DFT results

crystal; symmetry; system; method; remark; maximum zone-center phonon frequency (no LO-TO splitting) [cm⁻¹]; experimental value
Mn2CuGe; P4/mmm; -; MACE-MPA-0 (machine-learned potential); without LO-TO splitting; 240; -
monoclinic NiO4Pt; P2/m; -; HSE06+D3(BJ); without LO-TO splitting; 659; -
Co2N; Pnnm; +3.6% shear strain between [001] and [100]; HSE06; without LO-TO splitting; 649; -
orthorhombic CSi; Imm2; at p = 15 GPa; MEAM (force field); without LO-TO splitting; 2190; CSi (3-layer polytype, F-43m) at ambient pressure: highest zone-centre phonon 795 cm⁻¹ (Raman)